Simulation summary

| Compound | Symmetry | Functional | Atomic volume [Å³/atom] | experiment |
|---|---|---|---|---|
| C24H32Cl2N8O2Pt | P-1 | r2SCAN+rVV10 | 10 | - |
| Sr8Au3In4N5 | Immm | DFT-r2SCAN | 24 | - |
| Co3InSn2 | P6/mmm | DFT-r2SCAN | 17 | - |
| Rb2Zn(SO4)2·6H2O | P21/c | DFT-r2SCAN | 11 | volume = 11.05 Å³/atom (293 K, diffraction) |
| KIr2O2Cl6 | Immm | r2SCAN+rVV10 | 21 | - |
| Fe2AlSi | Pm-3m | DFT-r2SCAN | 11 | - |
| NiSiF6·6H2O | R-3 | r2SCAN+U+rVV10 | 9 | - |
| CaLaNiIr | Amm2 | DFT-r2SCAN | 23 | - |
| TaFe4B2 | Cmmm | DFT-r2SCAN | 10 | - |
| In | P63/mmc | DFT-r2SCAN | 26 | In (I4/mmm): volume = 26.14 Å³/atom (diffraction) |
| KSrInCl6 | P-31c | r2SCAN+rVV10 | 31 | - |
| Ag8SiSe6 | Pmn21 | DFT-r2SCAN | 22 | - |
| ScMgB4 | P6/mmm | DFT-r2SCAN | 10 | - |
| La2RhCu4Ga3 | P-4m2 | DFT-r2SCAN | 18 | - |
| PuSnBr5 | P21/m | r2SCAN+rVV10 | 32 | - |
| La2Mg2Ag9In | C222 | DFT-r2SCAN | 21 | - |
| Y2As | Pnma | r2SCAN+rVV10 | 26 | - |
| MgAg3Zn2 | Cmmm | DFT-r2SCAN | 16 | - |
| Ti2Rh9Zn | P4/mmm | DFT-r2SCAN | 14 | - |
| PbMg(SO4)2 | C2/m | DFT-r2SCAN | 13 | - |
| TaVPd6 | P4/mmm | DFT-r2SCAN | 15 | - |
| C16H12Mn3N2O16 | P-1 | r2SCAN+rVV10 | 10 | - |
| ScCu2 | I4/mmm | DFT-r2SCAN | 15 | - |
| Zr3Co2Ge4 | C2/m | DFT-r2SCAN | 16 | - |
| NbIrSi | Pnma | DFT-r2SCAN | 15 | volume = 14.76 Å³/atom (diffraction) |
| TlNpS2Cl | P21/m | r2SCAN+rVV10 | 29 | - |
| Ca3Pa2MgAs6 | C2/m | r2SCAN+rVV10 | 25 | - |
| La2ZrRh4Ge3 | P-4m2 | DFT-r2SCAN | 19 | - |
| Ba2As2S5 | Pca21 | r2SCAN+rVV10 | 26 | volume = 26.64 Å³/atom (diffraction) |
| Fr2ZnF4 | I4/mmm | DFT-r2SCAN | 20 | - |
| HfSnSi2O7 | C2 | DFT-r2SCAN | 13 | - |
| SrPt2O4 | P-1 | DFT-r2SCAN | 13 | - |